DFT results

We ran PBEsol on a nanosheet of PtZrSSe₃ (-1.5% equibiaxial in-plane strain) and found that its E(ε) − E(0) is 4.819 meV atom⁻¹ and its mean in-plane 2D stress (positive = tensile) is -1.387 N/m.

When ZnAl₂SnO₆ (No. 164) (ε_biax = +2% in the (0001) plane) is calculated with SevenNet-l3i5+D3(BJ) (machine-learned potential), the V/N is 11.2 Å³/atom.

We ran r2SCAN on Ru5Ni3Ag2 (Cmmm) (remark: doubtful: a missing or small moment may come from starting with too little spin, or none) and found that its density of states N(E) averaged over approximately E_F ± 0.2 eV is 1.224 states/eV per atom.

When Sc₂CN (No. 166) is calculated with PBE, the V/N is 12.2 Å³/atom.

When Sc₃GaO₆ (No. 146) (cell parameters taken from In₃GaO₆) is calculated with LDA, the electron effective mass m* is 1.65 m0.

When MgZnO2 (R-3m) (-1% uniaxial strain along [0001]) is calculated with GW (G0W0@PBEsol), the calculated minimum direct band gap is 5.043 eV. Measurements on MgZnO2 (alloy, P63mc) find a band gap of 4.5 eV (film).

We ran BLYP on tungstia (WO₃) (No. 221) (+1.5% (001) biaxial strain, out-of-plane dimension fixed) and found that its calculated band-gap energy is 0.38 eV. As measured, unstrained WO3 (phase not stated) has a band gap of 2.6 eV (direct).

We ran PBEsol on Fe₃Pt₄Ni₅ (No. 38) (ε_biax = +4.5% in the (010) plane) and found that its V/N is 13.1 Å³/atom.